First-principles data

Q: What does DFT (r2SCAN) give for the (001) surface of BaZr2O5 in Pnma?
A: The surface energy is 0.92 J m-2.

Task: estimate the r2SCAN+rVV10 result for ScBO2Se in Cmc21.
Answer: density 3.33 g/cm³, formation energy ΔE_cp relative to the most competing phases 87 meV per atom and atomization energy per atom 6.33 eV/atom

Task: estimate the DFT (r2SCAN) result for murdochite-type MnNi6O8.
Answer: cell volume per atom 9.5 Å3/atom
Experiment gives it a volume of 9.60 Å³/atom (diffraction).

Q: What does Boltzmann equation in r2SCAN give for Al2Zr3O in P4_132 (remark: without scattering by electrons; metallic, and in good metals electrons carry most of the heat; the lattice part leaves out scattering by electrons, so may be too high)?
A: The r2SCAN Boltzmann-transport lattice thermal conductivity anisotropy (highest/lowest direction) at 600 K is 1.00, the minimum principal component of κ_ph(600 K) from the BTE at the r²SCAN level is 4.80 W/m-K and the isotropic average of the lattice thermal conductivity at 600 K at the r2SCAN level is 4.8 W/m-K.